Computed values

ReSi2O3(PO4)3 (P-1) by DFT-r2SCAN => pressure derivative of the band gap 53.3 meV/GPa, theoretical slope of E_g versus the natural logarithm of volume -1.87 eV, theoretical direct-gap volume deformation potential a_V -1.82 eV, bulk modulus 35.0 GPa
Ca6CoN5 (P63/mcm) by DFT-r2SCAN => pressure derivative of the band gap -14.1 meV/GPa, theoretical slope of E_g versus the natural logarithm of volume 1.17 eV, theoretical direct-gap volume deformation potential a_V 1.17 eV, log-log slope of magnetic moment versus volume 0.10, bulk modulus 82.8 GPa
TaOsSb (F-43m) by DFT-r2SCAN => pressure derivative of the band gap -4.8 meV/GPa, theoretical slope of E_g versus the natural logarithm of volume 0.99 eV, bulk modulus 205 GPa
antifluorite Li2S by DFT-r2SCAN => pressure derivative of the band gap -14.4 meV/GPa, theoretical slope of E_g versus the natural logarithm of volume 0.61 eV, theoretical direct-gap volume deformation potential a_V -5.48 eV, bulk modulus 42.4 GPa; vs experimental value: bulk modulus 41 GPa
ZnAl2O4 spinel (Fd-3m) by DFT-r2SCAN => pressure derivative of the band gap 36.2 meV/GPa, theoretical slope of E_g versus the natural logarithm of volume -7.70 eV, theoretical direct-gap volume deformation potential a_V -7.70 eV, bulk modulus 213 GPa; vs experimental value: bulk modulus 201.7 GPa (normal spinel, high-pressure powder X-ray diffraction)
C8H8Br2CoN4 (I4122) by r2SCAN+rVV10 => pressure derivative of the band gap -21.9 meV/GPa, theoretical slope of E_g versus the natural logarithm of volume 0.43 eV, theoretical direct-gap volume deformation potential a_V 0.40 eV, log-log slope of magnetic moment versus volume -0.01, bulk modulus 19.6 GPa
double half-Heusler Ti2FeNiSb2 (I-42d) by DFT-r2SCAN => pressure derivative of the band gap 3.9 meV/GPa, theoretical slope of E_g versus the natural logarithm of volume -0.58 eV, theoretical direct-gap volume deformation potential a_V -1.17 eV, bulk modulus 148 GPa
BiAuOTe (P4/nmm) by DFT-r2SCAN => pressure derivative of the band gap 56.1 meV/GPa, theoretical slope of E_g versus the natural logarithm of volume -4.34 eV, theoretical direct-gap volume deformation potential a_V -4.92 eV, bulk modulus 77.5 GPa
NaPb2IO6 (P2_1/c) by DFT-r2SCAN => pressure derivative of the band gap 24.2 meV/GPa, theoretical slope of E_g versus the natural logarithm of volume -1.54 eV, theoretical direct-gap volume deformation potential a_V -0.85 eV, bulk modulus 63.6 GPa
(C6H4O2)(C6I2F4) (P-1) by r2SCAN+rVV10 => pressure derivative of the band gap -144 meV/GPa, theoretical slope of E_g versus the natural logarithm of volume 1.64 eV, theoretical direct-gap volume deformation potential a_V 0.90 eV, bulk modulus 11.4 GPa
C12H10I3N2Sb (P-1) by r2SCAN+rVV10 => pressure derivative of the band gap -133 meV/GPa, theoretical slope of E_g versus the natural logarithm of volume 1.50 eV, theoretical direct-gap volume deformation potential a_V 1.27 eV, bulk modulus 11.3 GPa
SrCa3Si2 (Pmc2_1) by DFT-r2SCAN => pressure derivative of the band gap -38.3 meV/GPa, theoretical slope of E_g versus the natural logarithm of volume 1.45 eV, theoretical direct-gap volume deformation potential a_V 1.45 eV, bulk modulus 38.0 GPa